{"compound": "kesterite ZnAg2SiS4", "method": "HISS", "calculated smallest valence-to-conduction band gap at the same k-point [eV]": 3.603, "experimental value": "ZnAg2SiS4 (Pc): optical gap = 3.28 eV"}
{"compound": "rhombohedral Ga2TeSe", "space_group": "R3m", "method": "HSEsol", "calculated smallest valence-to-conduction band gap at the same k-point [eV]": 1.088, "experimental value": "GaTe0.5Se0.5 (alloy, monoclinic, C2/m): band gap = 1.8 eV (nanostructure, photoluminescence)"}
{"compound": "trigonal Zn4Cd4S7Se", "space_group": "P3m1", "system": "in the unit cell of Mg4Zn4S7Se", "method": "HSE06", "calculated smallest valence-to-conduction band gap at the same k-point [eV]": 1.935}
{"compound": "monoclinic Au2SrBa4S7O", "space_group": "Cm", "system": "ε_biax = +1.5% in the (100) plane", "method": "RS-DDH", "calculated smallest valence-to-conduction band gap at the same k-point [eV]": 1.411}
{"compound": "monoclinic Sn3HgPb2Se6", "space_group": "C2/m", "system": "under uniaxial strain of -3% in the [010] direction, other dimensions fixed", "method": "revTPSS", "remark": "doubtful: the gap is so narrow that the bands may be crossed or inverted", "calculated smallest valence-to-conduction band gap at the same k-point [eV]": 0.293}
{"compound": "trigonal PtTiS3Se", "space_group": "P3m1", "system": "ε_biax = -0.8% in the (0001) plane", "method": "HISS+SOC", "calculated smallest valence-to-conduction band gap at the same k-point [eV]": 1.119}
{"compound": "cubic GaN", "system": "under uniaxial strain of +3% in the [111] direction, other dimensions fixed", "method": "MS-B86bl", "calculated smallest valence-to-conduction band gap at the same k-point [eV]": 1.494, "experimental value": "unstrained GaN (zincblende, F-43m): band gap = 3.3 eV (0 K, direct)"}
{"compound": "trigonal Ge3Ga3Sb3SeS2", "space_group": "P31m", "system": "under uniaxial strain of +2% in the [11-20] direction, other dimensions fixed", "method": "HSE06+D3(BJ)", "calculated smallest valence-to-conduction band gap at the same k-point [eV]": 0.765, "E_strain [meV/atom]": 3.182, "stress along the uniaxial loading direction (positive for tension) [GPa]": 1.999}
{"compound": "rhombohedral B7P2As3Sb2", "space_group": "R3m", "system": "+3.6% biaxial strain in (11-20), no Poisson relaxation", "method": "HSE06", "calculated smallest valence-to-conduction band gap at the same k-point [eV]": 1.714, "E_strain [meV/atom]": 39.26, "mean biaxial stress (tension positive) [GPa]": 11.38}
{"compound": "monoclinic CsHBrI", "space_group": "Pm", "method": "DD-RSH-CAM", "calculated smallest valence-to-conduction band gap at the same k-point [eV]": 6.639}
{"compound": "tetragonal Ga5PAs4", "space_group": "I-4m2", "method": "GW (G0W0 from r2SCAN)", "calculated smallest valence-to-conduction band gap at the same k-point [eV]": 1.737, "experimental value": "Ga5PAs4 (alloy, F-43m): band gap = 1.62 eV (300 K)"}
{"compound": "GeSi3", "space_group": "P-4m2", "system": "+1.5% shear strain between [100] and [001]", "method": "r2SCAN", "calculated smallest valence-to-conduction band gap at the same k-point [eV]": 0.803}
{"compound": "tetragonal Ga4NP2As", "space_group": "P-4m2", "method": "r2SCAN+rVV10", "calculated smallest valence-to-conduction band gap at the same k-point [eV]": 0.615}
{"compound": "cubic AlAgRb2I6", "space_group": "Fm-3m", "method": "HISS", "calculated smallest valence-to-conduction band gap at the same k-point [eV]": 1.188}
{"compound": "trigonal Sn3Pb3S4Se2", "space_group": "P3m1", "method": "LDA (VWN)", "calculated smallest valence-to-conduction band gap at the same k-point [eV]": 0.228}
{"compound": "tetragonal ZnCs2GeTe4", "space_group": "I-42m", "method": "GW (G0W0 from PBE)", "calculated smallest valence-to-conduction band gap at the same k-point [eV]": 2.258}